First-principles data

PET-MAD-S 1.6 (machine-learned potential) run on Au3AlGa2Te6 (gold aluminum gallium telluride) (Cm) finished: formation enthalpy = -0.2 eV/atom
PBE run on RbLaO2 (R-3m) finished: formation enthalpy = -2.6 eV/atom
PBEsol run on PbCdSe2 (Pmn21) finished: formation enthalpy = -0.5 eV/atom
MS2 run on Hf2ZrIn3C6 (hafnium zirconium indium carbide) (P2/m) (remark: doubtful: it includes the strain energy of another functional's geometry) finished: formation enthalpy = 0.4 eV/atom
vdW-DF2 run on MoReS4 (molybdenum rhenium sulfide) (Pmma) finished: formation enthalpy = -0.7 eV/atom
PBE run on Al2As6B3Ga (Cm) finished: formation enthalpy = 0.0 eV/atom
LDA run on Hf2S3Se3Zr (Cm) (remark: doubtful: it includes the strain energy of another functional's geometry) finished: formation enthalpy = -1.5 eV/atom
MACE-MPA-0 (machine-learned potential) run on GeSi2N4 (P21/m) finished: formation enthalpy = -0.8 eV/atom
PBE run on ordered Hf0.5Zr0.5N (P4/mmm) finished: formation enthalpy = -1.8 eV/atom
PET-OMat-S (machine-learned potential) run on gallium arsenide (P6_3/mmc) finished: formation enthalpy = 0.0 eV/atom [measured: GaAs (F-43m): formation enthalpy = -17 kcal/mol (298 K)]
PBEsol run on Co3RuSi8 (cobalt ruthenium silicide) (Pm-3m) finished: formation enthalpy = -0.5 eV/atom
PBE+D3(BJ) run on WVS3Te (Pmn21), sheet, 1 layer finished: formation enthalpy = -0.6 eV/atom
revPBE run on Pd4SiGe3 (P21/m) (remark: doubtful: it includes the strain energy of another functional's geometry) finished: formation enthalpy = -0.4 eV/atom
PET-OMat-S (machine-learned potential) run on Fe6Ge2LiSi2 (R3m) finished: formation enthalpy = -0.2 eV/atom
SevenNet-l3i5 (machine-learned potential) run on Cl4La3LuO4 (I4mm) finished: formation enthalpy = -3.2 eV/atom
SevenNet-0 (machine-learned potential) run on MgZnSc4N4F4 (F-43m) finished: formation enthalpy = -2.1 eV/atom
PET-MAD-S 1.6 (machine-learned potential) run on orthorhombic platinum silicide finished: formation enthalpy = -0.7 eV/atom [measured: formation enthalpy = -120 kJ/mol (298.15 K)]
PBEsol run on ZrPbO4 (zirconium lead oxide) (I4_1/amd) finished: formation enthalpy = -2.0 eV/atom
PET-MAD-S 1.6+D3(BJ) (machine-learned potential) run on bismuth triiodide (P-31m) finished: formation enthalpy = -0.8 eV/atom [measured: BiI3 (R-3): formation enthalpy = -150 kJ/mol (298 K)]
LDA run on PbCaZr2O6 (lead calcium zirconium oxide) (I-42m) finished: formation enthalpy = -3.3 eV/atom
PET-OMat-S (machine-learned potential) run on In2SeS (P-3m1) (remark: doubtful: it includes the strain energy of another functional's geometry) finished: formation enthalpy = -0.5 eV/atom
PBEsol run on AlGaN4ScY (P2/m) (remark: doubtful: it includes the strain energy of another functional's geometry) finished: formation enthalpy = -1.2 eV/atom
LDA run on InSbTe3 (R3m), nanosheet, 1-layer slab (remark: doubtful: it includes the strain energy of another functional's geometry) finished: formation enthalpy = -0.1 eV/atom
PET-OMat-S (machine-learned potential) run on ScTaC2 (scandium tantalum carbide) (R-3m) finished: formation enthalpy = -0.7 eV/atom